Calculated properties

We ran MS0 on Pb<sub>2</sub>Mg<sub>6</sub>Se<sub>4</sub>Te<sub>3</sub>S in Fmm2, no. 42 (-3% biaxial strain in the (001) plane) and found that its computed energy gap is 1.54 eV.
When TaNb3Co4P4 in Pm is calculated with r2SCAN, the computed energy gap is 0.00 eV.
When lead(II) sulfide (PbS) in P6<sub>3</sub>mc, no. 186 is calculated with LC-ωPBE, the computed energy gap is 4.77 eV. Experiment gives PbS (phase not stated) a band gap of 0.41 eV (bulk crystal).
When ordered Hf<sub>0.75</sub>Zr<sub>0.25</sub>O<sub>2</sub> in P-4m2, no. 115 is calculated with SCAN, the computed energy gap is 4.93 eV.
We ran TPSSh on aluminum selenide (Al<sub>2</sub>Se<sub>3</sub>) in Pna2<sub>1</sub>, no. 33 (+1.6% uniaxial strain along [100], other dimensions held) and found that its computed energy gap is 1.75 eV. When unstrained Al2Se3 (wurtzite, P63mc) is measured, the band gap is 3.1 eV (298 K).
We ran SCAN on Fe<sub>7</sub>Pt in Cmmm, no. 65 and found that its computed energy gap is 0.00 eV.
When Ti4GaSiC2 in P-6m2 (on the lattice of Ti4CdSiC2) is calculated with HISS, the computed energy gap is 0.00 eV.
When NbW<sub>2</sub>MoS<sub>8</sub> in P3m1, no. 156 (+2.4% uniaxial strain along [1-100], other dimensions held) is calculated with rVV10, the computed energy gap is 0.00 eV.
We ran HSE06 on Ca<sub>2</sub>NiLi<sub>3</sub>Ga<sub>4</sub> in P-4m2, no. 115 and found that its computed energy gap is 0.00 eV.
When Be<sub>3</sub>ZnS<sub>3</sub>Te in Pm, no. 6 is calculated with PBE0, the computed energy gap is 2.75 eV.
We ran HSEsol on Sr<sub>4</sub>As<sub>2</sub>ClBr in Cmmm, no. 65 (P2/m order with 62% unlike pairs) and found that its computed energy gap is 0.52 eV.
When Ag3AsSe3 in R3c (on the lattice of Ag3AsS3) is calculated with rSCAN, the computed energy gap is 0.31 eV.
When Sc2VPO8 in I-4m2 (at 3 GPa) is calculated with HSE06, the computed energy gap is 4.56 eV. Experiment gives ScV0.5P0.5O4 (alloy, I41/amd) at ambient pressure a band gap of 3.46 eV (295 K, diffuse reflectance).
We ran HSE06 on ordered Ca<sub>0.8</sub>Sr<sub>0.2</sub>Te in R-3m, no. 166 and found that its computed energy gap is 2.35 eV.
When Fe<sub>3</sub>Ir in Immm, no. 71 is calculated with PBEsol, the computed energy gap is 0.00 eV.
When strontium aluminate (SrAl<sub>2</sub>O<sub>4</sub>) in P2<sub>1</sub>, no. 4 (-1.5% biaxial strain in the (100) plane, other dimensions held) is calculated with HSE06, the computed energy gap is 6.14 eV. Experimentally, unstrained SrAl2O4 (P21) has an optical gap of 6.5 eV (onset of fundamental absorption in VUV spectra).
When MoIrCu<sub>4</sub> in F-43m, no. 216 is calculated with HSE06, the computed energy gap is 0.00 eV.
When LaPdAuSn<sub>2</sub> in P4/nmm, no. 129 is calculated with HSE06, the computed energy gap is 0.00 eV.
We ran r2SCAN on CaSbAsO<sub>6</sub> in P-31m, no. 162 and found that its computed energy gap is 3.53 eV.
When carbon ditelluride (CTe<sub>2</sub>) in R-3c, no. 167 (at 1 GPa) is calculated with LC-ωPBE, the computed energy gap is 5.61 eV.
We ran HSE06 on Ga<sub>3</sub>AlBAs<sub>5</sub> in R3m, no. 160 (on the lattice of Ga3AlBP5) and found that its computed energy gap is 0.96 eV.
When SrPdCl<sub>6</sub> in R-3, no. 148 is calculated with HSE06, the computed energy gap is 2.62 eV.
We ran HSE12s on FeNi12Ag3 in P4/mmm and found that its computed energy gap is 0.00 eV.
We ran PBE0 on K<sub>4</sub>Ca<sub>4</sub>AsP<sub>3</sub> in Pmm2, no. 25 and found that its computed energy gap is 2.93 eV.
When MgCd<sub>2</sub>Te<sub>3</sub> in Cc, no. 9 (+1% uniaxial strain along [010]) is calculated with HSE06, the computed energy gap is 2.05 eV.
When Fe<sub>6</sub>AlSi in R-3m, no. 166 is calculated with r²SCAN+rVV10, the computed energy gap is 0.00 eV.
When C<sub>3</sub>H<sub>12</sub>AlN in R3m, no. 160 (at 2 GPa) is calculated with HISS, the computed energy gap is 7.39 eV.
When Mg<sub>2</sub>Ni<sub>10</sub>As<sub>3</sub>P in C2, no. 5 (-1.5% biaxial strain in the (010) plane) is calculated with PBEsol, the computed energy gap is 0.00 eV.
We ran vdW-DF2 on SrVS<sub>3</sub> in Pm-3m, no. 221 (on the lattice of SrSiS3) and found that its computed energy gap is 0.00 eV.
We ran HSE06 on ordered Sc<sub>0.25</sub>Al<sub>0.75</sub>N in R3m, no. 160 (-2.25% biaxial strain in the (11-20) plane) and found that its computed energy gap is 4.16 eV.
We ran PBEsol+D3 on Na2CN2 in C2/m (+2% biaxial strain in the (001) plane) and found that its computed energy gap is 2.96 eV.
When V<sub>7</sub>Ag in Im-3m, no. 229 is calculated with HSE06, the computed energy gap is 0.00 eV.